DFT results

Compound; Symmetry; System; Method; Remark; Result; observed
ScAl5In2N8; P2/m; -; MACE-MPA-0 (machine-learned potential); -; volume 10.0 Å³/atom; -
GaP (110); -; t_film = 11.5 Å; PBEsol+D3; -; calculated band gap 1.01 eV; bulk GaP (zinc-blende, F-43m): band gap = 2.3 eV (indirect)
ordered Ge0.25Si0.75O2 (010); Immm; t_film = 9.1 Å; rigid-ion Morse (force field); -; surface energy 1.96 J/m2; -
Cd3STe2 (100); I-4m2; t_film = 4.5 Å; GGA-PBEsol; doubtful: it includes the strain energy of another functional's geometry; surface energy 0.24 J/m2; -
rock salt SrO (001); -; t_film = 10.4 Å; HSE06@PBE; -; calculated smallest direct gap 3.767 eV; SrO (Fm-3m): smallest direct gap = 5.79 eV (at X, at an unstated temperature, by optical measurements, on a single crystal)
cuprite (Cu2O); -; neutral point defect V(Cu), oxygen-rich, 24 atoms/cell; MACE-MPA-0 (machine-learned potential); -; formation energy -0.64 eV; -
WSiC2 (11-20); P3m1; t_film = 4.7 Å; GGA-PBE; -; surface energy 1.97 J/m2; -
rutile VO2 (001); P4_2/mnm; t_film = 4.3 Å; DFT-LDA; -; work function 5.35 eV; VO2 (P21/c): work function = 4.81 eV
InGaO3; R32; point defect N(O) (next to 2 Ga and 2 In), N doping level: 8.33%; GGA-PBEsol; -; "lattice constant a 5.292 Å; lattice constant c 13.97 Å; mean distance from the doped site to its 4 nearest neighbours 2.094 Å; change in volume per atom 0.895 %"; -
CaLaAlO4; I4mm; point defect Zn(Al), 1 in every 5 substituted; GGA-PBEsol; -; "net spin moment of the cell 1 μB; largest spin moment on one atom 0.142 μB"; -
ordered Ga0.8Al0.2P (100); Imm2; t_film = 3.9 Å; GGA-PBE; -; electron affinity 3.68 eV; -
ScBi3S2Se2Te2; -; isolated sheet; DFT-LDA; doubtful; ionization potential 6.20 eV; -
Ga2AlN3; Immm; point defect Ti(Ga), 1 in every 10 substituted; mBJ; -; "net spin moment of the cell 1 μB; largest spin moment on one atom 0.841 μB"; -
full-Heusler NbFe2Al; Fm-3m; Mo substituting for Nb, 1 in 8; GGA-PBE; -; calculated gap between filled and empty levels 0.000 eV; -
LiNbO3-type ZnTiO3; R3c; -; rigid-ion Morse (force field); -; volume 10.1 Å³/atom; -
TaNb3C2N2; I4/mmm; -; r²SCAN; -; volume 11.0 Å³/atom; -
BaSrAl4Ga4; C2/m; -; GGA-PBE; -; calculated band gap 0.00 eV; -
L12 FePd3 (111); Pm-3m; t_film = 9.0 Å; r²SCAN; doubtful: it includes the strain energy of another functional's geometry; surface energy 1.60 J/m2; -
Be2YN2Br; P-6m2; -; PET-OMat-S (machine-learned potential); -; volume 12.5 Å³/atom; -
SiS2; P4_2/nmc; isolated sheet, 1 layer thick; r²SCAN+D3(BJ); -; hole mass (harmonic mean over directions) 0.622 m_e; -
As2Se3; C2/m; isolated sheet, 1 layer thick; DFT-LDA; -; hole mass (harmonic mean over directions) 0.370 m_e; -
ScSb3Te6; -; isolated sheet; GGA-PBE; doubtful: the cell and its end members may not have kept one structure; energy of mixing from Sc2Te3 and Sb2Te3 as such sheets -2.103 meV/atom; -
GeSi5; I-4m2; neutral point defect V(Si) (site 1 of 3), 30-atom supercell; GGA-PBEsol; -; "mean outward shift of the defect site's first shell of neighbours -0.283 Å; largest shift of a host atom 0.289 Å"; -
o-HfO2 (100); Pca2_1; t_film = 7.8 Å; AM05; -; electron affinity 2.94 eV; HfO2 (phase not stated): electron affinity = 2.5 eV